DFT results

compound, space group, case, theory, remark, calculated largest Eg near the Fermi energy [eV], calculated HOMO-LUMO gap [eV], lab value
ordered Mg₀.₂₅Zn₀.₇₅O, Cm, "manganese incorporated on the zinc sublattice (site 2 of 3), substitution level 1/12", revPBE, -, 0.518, 0.000, "Mg0.25Zn0.75O (alloy, P63mc): band gap 3.83 eV (film, optical absorption)"
Mg3CdS4, Pm-3m, "neutral S interstitial, 32-atom cell", r²SCAN, -, 1.042, 1.042, -
B2 CsI, -, "neutral cesium self-interstitial, 32-atom supercell", PBE, "doubtful: the moment doesn't fit the electron count, so bands are partly filled on this k-mesh", 3.538, 0.000, "CsI (B2 (CsCl type), Pm-3m): band gap 6.4 eV (at zero pressure)"
InTe, I4/mcm, "Se substituting for Te, under +1% of biaxial strain in the (001) plane, 25% Se", LAK, doubtful: it relaxed to a cell whose proportions differ from the given one's by over 8%, 0.562, 0.562, "undoped InTe (tetragonal TlSe-type, I4/mcm): band gap 0.4 eV (77 K, scanning tunnelling spectroscopy)"